Simulation summary

| Compound | Symmetry | System | Method | Average volume per atom [Å³ per atom] | lab value |
|---|---|---|---|---|---|
| tetragonal Ba2Pa2Hf2N7 | P-4m2, no. 115 | - | r2SCAN+rVV10 | 17.0 | - |
| trigonal Mg3Ti4N4 | P-3m1, no. 164 | - | DFT (r2SCAN) | 12.4 | - |
| Ra6HgAs2 | C2/m | - | r2SCAN+D4 | 56.5 | - |
| cubic LaMn7Pt24 | Pm-3m, no. 221 | - | DFT (r2SCAN) | 15.4 | - |
| tetragonal Zn3Si2P2Se4 | I-42d, no. 122 | - | DFT (r2SCAN) | 21.5 | - |
| K4Cu2Te2S | C2/c | - | DFT (r2SCAN) | 35.0 | - |
| orthorhombic LiFeVO4 | Pnma, no. 62 | - | r2SCAN+U | 11.2 | - |
| AgMgBeAlTe4 | I-4 | - | r2SCAN+rVV10 | 28.7 | - |
| CoSb2 | P21/c | - | DFT (r2SCAN) | 20.1 | - |
| 2H-TaSe2 | P63/mmc | - | vdW-DF-cx | 21.8 | volume 21.58 Å³/atom (diffraction) |
| tetragonal Co8Rh | I4/mmm, no. 139 | - | DFT (r2SCAN) | 11.3 | - |
| orthorhombic Sc6SbSe4 | Cmcm, no. 63 | - | DFT (r2SCAN) | 21.4 | - |
| orthorhombic Mg8SbTe6I | Pmn21, no. 31 | - | r2SCAN+rVV10 | 33.9 | - |
| cubic Cs2Ba2Te3 | I213, no. 199 | - | r2SCAN+rVV10 | 43.5 | - |
| tetragonal TaMoO4 | I41md, no. 109 | - | hybrid DFT (HSE06) | 11.8 | - |
| Cs3K3Mg5F16 | I4mm | - | r2SCAN+rVV10 | 14.2 | - |
| rhombohedral TmHfN2 | R-3m, no. 166 | - | DFT (r2SCAN) | 12.4 | - |
| orthorhombic CrO(PO4) | Pnma, no. 62 | - | DFT (r2SCAN) | 12.0 | - |
| Be2TiN2 | P-3m1 | no spin | DFT (r2SCAN) | 7.6 | - |
| hexagonal CoZn3 | P63/mmc, no. 194 | - | r2SCAN+rVV10 | 12.6 | - |
| trigonal Pb2Hf5N4 | P-3m1, no. 164 | - | r2SCAN+rVV10 | 15.7 | - |
| W3ReC4 | P-6m2 | - | DFT (r2SCAN) | 10.3 | - |
| orthorhombic YCo4Al | Cccm, no. 66 | - | DFT (r2SCAN) | 14.5 | - |
| triclinic NaTl7U2O10 | P1, no. 1 | - | DFT (r2SCAN) | 19.4 | - |